According to rev-vdW-DF2, 1T-CoTe$_2$ (remark: without LO-TO splitting) has a highest optical phonon frequency at Γ of 216 cm⁻¹.
At the MACE-MPA-0 (machine-learned potential) level, Cs$_2$La$_2$Sb$_2$O [Imm2, orthorhombic] (remark: without LO-TO splitting) shows a highest optical phonon frequency at Γ of 407 cm⁻¹.
According to SevenNet-l3i5 (machine-learned potential), CoNiAl [I4mm, tetragonal] (remark: doubtful: it relaxed to a cell whose proportions differ from the given one's by over 8%; without LO-TO splitting) has a highest optical phonon frequency at Γ of 355 cm⁻¹.
At the r2SCAN meta-GGA level, B2 MgSc [Pm-3m] (-1% uniaxial strain along [110]) (remark: without LO-TO splitting) shows a highest optical phonon frequency at Γ of 273 cm⁻¹.
At the LDA+U level, K$_2$AuCuO$_4$ [Amm2, orthorhombic] (remark: doubtful: it relaxed to a cell whose proportions differ from the given one's by over 8%; without LO-TO splitting) shows a highest optical phonon frequency at Γ of 648 cm⁻¹.
At the DFT (PBEsol) level, HgMg$_3$S$_2$Se$_2$ [Cmm2, orthorhombic] (remark: without LO-TO splitting) shows a highest optical phonon frequency at Γ of 334 cm⁻¹.
At the SevenNet-0 (machine-learned potential) level, LaYNi$_2$O$_6$ [P4/mmm, tetragonal] (remark: without LO-TO splitting) shows a highest optical phonon frequency at Γ of 553 cm⁻¹.
According to MACE-MPA-0 (machine-learned potential), Pb2TiZrO6 [P4/mmm] (remark: without LO-TO splitting) has a highest optical phonon frequency at Γ of 716 cm⁻¹.
According to PET-OMat-S (machine-learned potential), Ba$_3$Hg$_3$As$_2$P [P$\bar{6}$, hexagonal] (remark: without LO-TO splitting) has a highest optical phonon frequency at Γ of 157 cm⁻¹.
According to DFT (PBE), a sheet of GaTe (+2.4% biaxial strain in its plane) (remark: without LO-TO splitting) has a highest optical phonon frequency at Γ of 268 cm⁻¹.
At the DFT (PBE) level, CsCl-type OsSi (+4.5% shear deformation between [110] and [001]) (remark: without LO-TO splitting) shows a highest optical phonon frequency at Γ of 291 cm⁻¹.
At the PET-OMAD-S (machine-learned potential) level, Zn$_2$Ge$_2$N$_3$Cl$_3$ [R3, rhombohedral] (remark: without LO-TO splitting) shows a highest optical phonon frequency at Γ of 713 cm⁻¹.
According to AM05, a two-dimensional (2D) nanosheet of InSe (biaxially strained in plane by -0.5%) (remark: without LO-TO splitting) has a highest optical phonon frequency at Γ of 229 cm⁻¹.
When unstrained Se (P3221) is measured, the highest zone-centre phonon is 237 cm⁻¹ (Raman-active A1 mode). At the r2SCAN+D3(BJ) level, trigonal Se ((0001) biaxial strain, ε$_∥$ = +3%, ε$_⊥$ = 0) (remark: without LO-TO splitting) shows a highest optical phonon frequency at Γ of 243 cm⁻¹.
Experimentally, NbS2 (3-layer polytype, R3m) at ambient pressure has a highest zone-centre phonon of 450 cm⁻¹ (Raman spectroscopy). According to PBE+D3(BJ), 2H-NbS$_2$ (under 8 GPa pressure) (remark: without LO-TO splitting) has a highest optical phonon frequency at Γ of 428 cm⁻¹.
Experimentally, unstrained CuInSe2 (I-42d) has a highest zone-centre phonon of 212 cm⁻¹ (unpolarised far-infrared reflectivity). At the r2SCAN meta-GGA level, CuAu-ordered CuInSe$_2$ (+2% (001) biaxial strain) (remark: without LO-TO splitting) shows a highest optical phonon frequency at Γ of 200 cm⁻¹.